Computed values

CsNdO2 in R-3m (at 8 GPa) was studied in vdW-DF2 (remark: doubtful: the cell isn't fully relaxed; without LO-TO splitting), where its highest zone-center phonon equals 449 cm⁻¹.
Within PBEsol, CaCuNiSi2 in I-4m2 is found to have a phonon-limited resistivity at 300 K of 13 μΩ cm.
HfO3Y2 in I4/mmm was studied in HSE06, where its formation energy equals -2.5 eV per atom.
AlMo3 in Immm was studied in r2SCAN, where its volume equals 15 Å³ per atom.
Within HSE06, C3SiTiV in P3m1 (at 3 GPa) is found to have a lowest optical phonon at the zone centre (negative if imaginary) of 110.1 cm⁻¹.
Measurements on CdS (F-43m) find a highest zone-centre phonon of 246 cm⁻¹ (film, 4.1 nm, 100 K, in situ resonant Raman). Within PBEsol, zinc-blende cadmium sulfide (+3% shear strain between [110] and [001]) (remark: without LO-TO splitting) is found to have a highest zone-center phonon of 233 cm⁻¹.
Within r2SCAN, CuGaSSe in Cc is found to have a shear modulus (Hill average) of 35.62 GPa, a Young's modulus (Hill average) of 92.63 GPa, a highest zone-centre vibration of the computed cell of 340.1 cm⁻¹, an energy of mixing from CuGaSe2 and CuGaS2 in the I-42d structure of 5.047 meV/atom, a Poisson's ratio (Hill average) of 0.300 and a longitudinal speed of sound in a polycrystal of 4.979 km/s.
CoLa3Sn in Pm-3m was studied in HISS+SOC, where its lowest optical phonon at the zone centre (negative if imaginary) equals 70.26 cm⁻¹.
Within SevenNet-0 (machine-learned potential), Au5Sc in F-43m (on the lattice of YAu5) (remark: without LO-TO splitting) is found to have a highest zone-center phonon of 211 cm⁻¹.
Within r2SCAN, Cl2I2Li3Na in C2 is found to have a density of 2.719 g/cm³, a mean distance to the nearest neighbour of 2.512 Å, a lattice constant a of 13.27 Å, a lattice constant b of 5.929 Å, a lattice constant c of 6.280 Å and a β of the conventional cell of 114.3 °.
Cu2InNi in P4/mmm was studied in PET-OMAD-S (machine-learned potential) (remark: without LO-TO splitting), where its highest zone-center phonon equals 230 cm⁻¹.
Within DSH, AlHS2 in R3m is found to have a theoretical smallest direct gap of 4.946 eV.
CuV3 in Cmmm was studied in HSEsol, where its volume equals 12 Å³ per atom.
Within HSE06, MgSnPBi in I212121 is found to have a theoretical smallest direct gap of 0.453 eV.
MgNSY in P4/mmm was studied in PBEsol (remark: doubtful: two programs disagree under PBEsol), where its mean electronic relative permittivity equals 8.725 and its long-wavelength refractive index (mean over directions) equals 2.954.
Within PBEsol, inverse Heusler CoFe2Si (+0.75% biaxial strain in the (001) plane) is found to have a volume of 11 Å³ per atom.
Within MACE-MPA-0 (machine-learned potential), Hf3In in Pm-3n (at 6 GPa) (remark: without LO-TO splitting) is found to have a highest zone-center phonon of 165 cm⁻¹.
Se4Sn2TaTe2 in C2/m was studied in rVV10, where its mean distance from the Sn site to its 6 nearest neighbours equals 2.928 Å.
Within r2SCAN, Au5Cr in Pmmm is found to have a magnetic moment of 0.0 μB per atom.
As measured, unstrained CuSbS2 (Pnma) has a volume of 20.70 Å³/atom (diffraction). chalcostibite copper antimony disulfide (-1% biaxial strain in the (001) plane) was studied in PBEsol, where its volume equals 20 Å³ per atom.
Within vdW-DF-C09, GaZr2 in P6_3/mmc is found to have a density of states within about 0.2 eV of the Fermi level of 0.943 states/eV per atom.
Within RPA@r²SCAN, Hf4Sn2TiZr in I4/mmm is found to have an energy of mixing from Zr5TiSn2 and Hf5TiSn2 in the I4/mmm structure of 2.681 meV/atom.
Au4SrAs2 in R-3m was studied in PBEsol, where its bulk modulus equals 79 GPa.
Within LDA, AsCaSY in R3m is found to have a volume of 23 Å³ per atom.